DFT results

Task: estimate the PBE+U result for orthorhombic Ca₂CoFO₃ (Cmme, No. 67).
Answer: cell parameter a 5.281 Å, unit-cell edge length b 5.377 Å and unit-cell parameter c 12.45 Å

Q: What does WC give for double perovskite Ba₂LuNbO₆?
A: The computed min. direct gap is 2.944 eV.

Q: What does HSE give for InAlN2 (P3m1) (+3% uniaxial strain along [0001], other dimensions held)?
A: The computed min. direct gap is 1.486 eV.
When Al0.5In0.5N (alloy, wurtzite, P63mc) is measured, the optical gap is 2.56 eV (film, sputtered on sapphire, degenerate n-type 10^20-10^21 cm-3, Burstein-Moss shifted).

Task: estimate the GGA-PBEsol result for cubic Ni₃Sb₄Zr₃ (I4̄3d, No. 220) (remark: without LO-TO splitting).
Answer: top zone-centre optical mode 280 1/cm

Task: estimate the GGA-PBE result for zinc-blende AlAs (F-43m) (-1% biaxial strain in the (111) plane).
Answer: E_strain 2.272 meV per atom and mean in-plane stress σ_∥ (positive = tensile) -1.566 GPa

Task: estimate the PET-OMat-S+D3(BJ) (machine-learned potential) result for monoclinic ordered Sc₀.₄In₀.₄Ga₀.₂N (Cm, No. 8) (remark: without LO-TO splitting).
Answer: top zone-centre optical mode 593 1/cm

Task: estimate the vdW-DF-cx result for rhombohedral ordered In₀.₅Ga₀.₅Bi (R3̄m, No. 166) (remark: without LO-TO splitting).
Answer: top zone-centre optical mode 115 1/cm

Q: What does GGA-PBEsol give for trigonal C₂HfSi₂Sn (P3m1, No. 156)?
A: The mean atomic volume is 15.6 Å³/atom.

Task: estimate the r²SCAN result for monoclinic N₇Nb₂Ti₅ (C2/m, No. 12) (under biaxial strain of +2.25% in the (010) plane).
Answer: computed band gap E_g 0.00 eV

Task: estimate the DFT-LDA result for CdI2-type Cl₂V (P3̄m1, No. 164) (remark: not the ground state).
Answer: computed band gap E_g 0.66 eV

Task: estimate the PET-OMAD-S+D3(BJ) (machine-learned potential) result for hexagonal ordered W₀.₅Mo₀.₅S₂ (P6̄m2, No. 187) (under uniaxial strain of +1% in the [0001] direction) (remark: without LO-TO splitting).
Answer: top zone-centre optical mode 468 1/cm

Task: estimate the GGA-PBE result for orthorhombic Co₂Rh₃Ti₃ (Pbam, No. 55).
Answer: total magnetic moment per atom 0.00 Bohr magnetons per atom

Q: What does PBE0@PBE give for ReO3-type O₃W?
A: The computed min. direct gap is 3.790 eV.
As measured, O3W (P21/c) has a smallest direct gap of 3.5 eV (direct optical gap, photoelectrochemical).

Q: What does r²SCAN give for tetragonal GeSb₂Te₄ (I4̄m2, No. 119)?
A: The cell parameter a is 6.077 Å, the unit-cell parameter c is 12.06 Å, the density is 6.167 g/cm^3 and the average nearest-neighbor distance ⟨d_NN⟩ is 3.009 Å.
Measurements on GeSb2Te4 (stable, layered, R-3m) find a density of 6.467 g/cm³ (calculated from lattice parameters).

Q: What does GGA-PBE give for hexagonal-diamond Ge?
A: The cell parameter a is 4.064 Å, the unit-cell parameter c is 6.699 Å, the density is 5.035 g/cm^3, the average nearest-neighbor distance ⟨d_NN⟩ is 2.493 Å, the minimum first-shell distance around Ge is 2.493 Å and the maximum distance from Ge to its first-shell neighbors is 2.507 Å.
Experiment gives Ge (P63/mmc) a = 3.986, c = 6.577 Å (nanostructure, synchrotron X-ray diffraction). Experiment gives Ge (cubic, Fd-3m) a density of 5.323 g/cm³ (298 K).

Q: What does PBE+D3 give for monoclinic ordered SnS₁.₅Se₀.₅ (Cm, No. 8)?
A: The mean atomic volume is 24.2 Å³/atom.

Q: What does revTPSS give for rhombohedral Al₇As₂P₃Sb₂ (R3m, No. 160) (remark: doubtful: it includes the strain energy of another functional's geometry)?
A: The formation enthalpy is -0.35 eV per atom.

Q: What does GGA-PBEsol give for tetragonal ordered Na₀.₄Li₀.₆F (I4/mmm, No. 139) (remark: doubtful)?
A: The direction-averaged hole mass m_h (harmonic mean) is 3.235 mₑ.

Q: What does MACE-MPA-0 (machine-learned potential) give for monoclinic Ga₃P₂Sb (P2/m, No. 10)?
A: The formation enthalpy is 0.02 eV per atom.

Q: What does r²SCAN give for rhombohedral Br₃Cs₂I₃Zr (R3m, No. 160) (biaxially strained by +3% in the (0001) plane, cell otherwise fixed)?
A: The direction-averaged hole mass m_h (harmonic mean) is 0.973 mₑ, the E_strain is 4.466 meV per atom and the mean in-plane stress σ_∥ (positive = tensile) is 0.552 GPa.

Q: What does DFT-LDA give for tetragonal CaCu₂Si₂ (I4/mmm, No. 139) (at 8 GPa)?
A: The volume change is -6.166 %.

Task: estimate the DFT-LDA result for Ti3HfCN3 (Amm2) (+0.75% biaxial strain in the (100) plane).
Answer: density of states within about 0.2 eV of the Fermi energy 0.377 states/eV per atom

Task: estimate the GGA-PBEsol result for trigonal Hf₂NbO₆ (P3̄m1, No. 164) (+1.5% [11̄00] uniaxial strain, lateral dimensions fixed).
Answer: average nearest-neighbor distance ⟨d_NN⟩ 2.166 Å, minimum first-shell distance around Nb 2.159 Å and maximum distance from Nb to its first-shell neighbors 2.170 Å

Q: What does PBE0@PBE give for orthorhombic HNaSe (Pbcm, No. 57)?
A: The computed min. direct gap is 4.016 eV.